Calculations on Mo₃O₂S₄ [Cm] with evGW0 from r²SCAN yield an E_g^dir (evGW₀) of 1.64 eV.

Experimentally, CdCl2 (R-3m) has a band gap of 6.4 eV (single crystal, near-normal-incidence reflectance). With evGW0 from r²SCAN, we obtain for CdCl₂ [R3̄m] an E_g^dir (evGW₀) of 6.41 eV.